Simulation summary

Hg3GaN in Pm-3m, cubic by GGA-PBEsol => volume 20.6 Å³/atom
MoHf3N4 in R-3m, rhombohedral, at p = 1.5 GPa by r²SCAN => volume 11.2 Å³/atom
Ba3Sn2TiO9 in P4/mmm, tetragonal, (100) biaxial strain, ε = +0.8% by PET-MAD-S 1.6+D3(BJ) (machine-learned potential) => volume 13.7 Å³/atom
tetragonal WSi2 in I4/mmm, -1.2% biaxial strain in the (001) plane by GGA-PBE => volume 13.4 Å³/atom; vs observed: unstrained WSi2 (I4/mmm): volume 13.48 Å³/atom (diffraction)
h-BN in P63/mmc, hexagonal by rev-vdW-DF2 => volume 8.9 Å³/atom; vs observed: volume 9.04 Å³/atom (diffraction)
cristobalite-type BAsO4 in I-4, tetragonal, (001) biaxial strain, ε = +1.5% by PET-OMat-S (machine-learned potential) => volume 12.2 Å³/atom; vs observed: unstrained BAsO4 (I-4): volume 11.26 Å³/atom (diffraction)
VAg3 in Pm-3m, cubic, uniaxial strain ε = +1% along [111] by MACE-MPA-0 (machine-learned potential) => volume 17.8 Å³/atom
Pb2ZrSnO6 in Pmm2, orthorhombic by r²SCAN => volume 14.2 Å³/atom